DFT results

[DFT (PBEsol)] Na5 Ni1 O2 S1 (No. 123): average volume per atom = 18 Å^3/atom; vs lab value: volume 18.99 Å³/atom (diffraction)
[DFT (PBE)] Bi1 P1 Pb1 Sn1 (No. 160): average volume per atom = 35 Å^3/atom
[DFT (r2SCAN)] N3 Ta1 Zr2 (No. 139), +1.5% axial strain in the [100] direction: average volume per atom = 12 Å^3/atom
[DFT (PBEsol)] Fe (Fm-3m): average volume per atom = 10 Å^3/atom; vs lab value: Fe (Im-3m): volume 11.64 Å³/atom (10 K, diffraction)
[PET-OMAD-S (machine-learned potential)] Al1 N3 Sc2 (No. 164): average volume per atom = 10 Å^3/atom
[DFT (PBE)] Ag5 Cu1 Ga1 Sn1 (No. 25), -0.75% axial strain in the [100] direction: average volume per atom = 18 Å^3/atom
[DFT (PBEsol)] alpha-pentatantalum trisilicide, biaxial ε∥ = +0.5%, (110) plane: average volume per atom = 16 Å^3/atom; vs lab value: unstrained Ta5Si3 (I4/mcm): volume 15.76 Å³/atom (diffraction)
[rev-vdW-DF2] Br4 Cd3 Cl2 (No. 2), biaxial ε∥ = -2.4%, (100) plane: average volume per atom = 27 Å^3/atom